Computed values

InAlPSb in P3m1; DFT (PBEsol) (remark: without LO-TO splitting); highest phonon wavenumber at q = 0 (without LO–TO splitting): 404 1/cm
ordered SnHf$_{0.5}$Zr$_{0.5}$O$_{3}$ in P4/mmm; DFT (PBEsol) (remark: without LO-TO splitting); highest phonon wavenumber at q = 0 (without LO–TO splitting): 776 1/cm
Ga$_{2}$AlAs$_{3}$ in P3m1, +2% [11$\bar{2}$0] uniaxial strain, lateral dimensions fixed; MACE-MPA-0 (machine-learned potential) (remark: without LO-TO splitting); highest phonon wavenumber at q = 0 (without LO–TO splitting): 326 1/cm
PdIn in Pm$\bar{3}$m, under biaxial strain of +3% in the (001) plane; WC (remark: without LO-TO splitting); highest phonon wavenumber at q = 0 (without LO–TO splitting): 143 1/cm
NaCaP in P-62m; DFT (PBEsol) (remark: without LO-TO splitting); highest phonon wavenumber at q = 0 (without LO–TO splitting): 292 1/cm
γ-CuBr, +2% [111] uniaxial strain, lateral dimensions fixed; PET-OMAD-S (machine-learned potential) (remark: without LO-TO splitting); highest phonon wavenumber at q = 0 (without LO–TO splitting): 136 1/cm [experimental value: unstrained CuBr (F-43m): highest zone-centre phonon = 135 cm⁻¹ (77 K, inelastic neutron scattering)]
ordered Mg$_{0.5}$Zn$_{0.5}$Se in P3m1, biaxially strained by +1.6% in the (0001) plane, cell otherwise fixed; vdW-DF-cx (remark: without LO-TO splitting); highest phonon wavenumber at q = 0 (without LO–TO splitting): 286 1/cm
CaBe2As2 in P-3m1, +1% uniaxial strain along [0001]; DFT (PBEsol) (remark: without LO-TO splitting); highest phonon wavenumber at q = 0 (without LO–TO splitting): 463 1/cm
CaCd2P2 in P-3m1; DFT (PBE) (remark: without LO-TO splitting); highest phonon wavenumber at q = 0 (without LO–TO splitting): 242 1/cm
Li$_{3}$N in P6/mmm; SevenNet-0 (machine-learned potential) (remark: without LO-TO splitting); highest phonon wavenumber at q = 0 (without LO–TO splitting): 789 1/cm
hcp Y in P63/mmc; DFT (PBEsol) (remark: without LO-TO splitting); highest phonon wavenumber at q = 0 (without LO–TO splitting): 154 1/cm
Pb5C4Ge in R3m; PET-OMAD-S (machine-learned potential) (remark: without LO-TO splitting); highest phonon wavenumber at q = 0 (without LO–TO splitting): 521 1/cm
Al$_{2}$ScN$_{3}$ in P3m1, constrained to the Al$_{2}$GaN$_{3}$ lattice; DFT (r2SCAN) (remark: without LO-TO splitting); highest phonon wavenumber at q = 0 (without LO–TO splitting): 906 1/cm
MoSe2, sheet; PET-OMAD-S (machine-learned potential) (remark: without LO-TO splitting); highest phonon wavenumber at q = 0 (without LO–TO splitting): 357 1/cm
TaTiCN in P3m1; PET-OMAD-S (machine-learned potential) (remark: without LO-TO splitting); highest phonon wavenumber at q = 0 (without LO–TO splitting): 628 1/cm
NaYAsBr in R3m, under an applied pressure of 4 GPa; PET-OMAD-S (machine-learned potential) (remark: without LO-TO splitting); highest phonon wavenumber at q = 0 (without LO–TO splitting): 221 1/cm
ZnN2H4Se in P21; PET-OMAD-S (machine-learned potential) (remark: without LO-TO splitting); highest phonon wavenumber at q = 0 (without LO–TO splitting): 3308 1/cm
W$_{3}$Pt$_{2}$Al$_{4}$ in C222; MACE-MPA-0 (machine-learned potential) (remark: without LO-TO splitting); highest phonon wavenumber at q = 0 (without LO–TO splitting): 326 1/cm
dhcp Cu, +0.5% uniaxial strain parallel to [11$\bar{2}$0]; GFN1-xTB (tight binding) (remark: without LO-TO splitting); highest phonon wavenumber at q = 0 (without LO–TO splitting): 149 1/cm
ordered Ta$_{0.5}$Nb$_{0.5}$Co$_{2}$ in F$\bar{4}$3m; MACE-MPA-0 (machine-learned potential) (remark: without LO-TO splitting); highest phonon wavenumber at q = 0 (without LO–TO splitting): 324 1/cm
wurtzite CdSe; PW91 (remark: without LO-TO splitting); highest phonon wavenumber at q = 0 (without LO–TO splitting): 175 1/cm
Hf$_{2}$Mo$_{2}$C$_{3}$ in R3m; PET-MAD-S 1.6 (machine-learned potential) (remark: without LO-TO splitting); highest phonon wavenumber at q = 0 (without LO–TO splitting): 666 1/cm
3C-SiC; PET-OMAD-S (machine-learned potential) (remark: without LO-TO splitting); highest phonon wavenumber at q = 0 (without LO–TO splitting): 781 1/cm [experimental value: highest zone-centre phonon = 797.5 cm⁻¹ (3C (zinc blende), 292 K, FTIR reflectance)]
ordered Sn$_{0.0625}$Ge$_{0.0625}$Si$_{0.875}$ in P$\bar{4}$2m; MACE-MPA-0 (machine-learned potential) (remark: without LO-TO splitting); highest phonon wavenumber at q = 0 (without LO–TO splitting): 421 1/cm